First-principles data

Ga3Ta2Hf3 (No. 193)
functional: LDA
formation energy: -0.5 eV/atom

Sb4SSe5, isolated sheet
functional: HSE06@PBE
electron affinity: 4.6 eV

Ta2TiZrSi2 (No. 38), under 6 GPa pressure
functional: GGA-PBE
density of states within about 0.2 eV of the Fermi level: 0.818 states/eV per atom

GaInN2 (No. 156)
functional: GGA-PBEsol
volume: 13 Å³/atom

W3CsO9 (No. 191), under 10 GPa pressure
functional: GGA-PBEsol
lattice constant a: 7.291 Å
lattice constant c: 3.775 Å
density: 7.914 g/cm³
mean distance to the nearest neighbour: 1.995 Å
shortest distance from Cs to its first shell of neighbours: 3.245 Å
longest distance from Cs to its first shell of neighbours: 4.105 Å

1T-palladium ditelluride
functional: TPSS
density of states within about 0.2 eV of the Fermi level: 0.483 states/eV per atom
mean Fermi velocity: 6.453 10⁵ m/s

indium monoselenide (InSe), isolated sheet, uniaxial strain of +2% parallel to the shortest primitive vector
functional: LDA (VWN)
mean electron effective mass: 0.31 m_e

CuO (P42/mmc)
functional: GGA-PBE
density of states within about 0.2 eV of the Fermi level: 0.564 states/eV per atom
mean Fermi velocity: 2.918 10⁵ m/s
shear modulus (Hill average): 16.35 GPa
Young's modulus (Hill average): 47.23 GPa
elastic constant C11: 193.8 GPa
elastic constant C12: 74.60 GPa
measured: CuO (C2/c): shear modulus 47 GPa (polycrystal, measured elastic data extrapolated to full density), Young's modulus 125 GPa (polycrystal, measured elastic data extrapolated to full density)

CuAu2Pd2Co (No. 6), biaxial ε∥ = -1%, (001) plane
functional: PET-OMat-S (machine-learned potential)
volume: 15 Å³/atom

Cd4SbB3O10 (No. 8)
functional: MACE-MPA-0 (machine-learned potential)
volume: 13 Å³/atom

Ti3WSi4 (No. 25)
functional: PET-OMAD-S (machine-learned potential)
bulk modulus: 158 GPa

Mo4S7Se (No. 156)
functional: PBE+D3(BJ)
hole mass (harmonic mean over directions): 0.943 m_e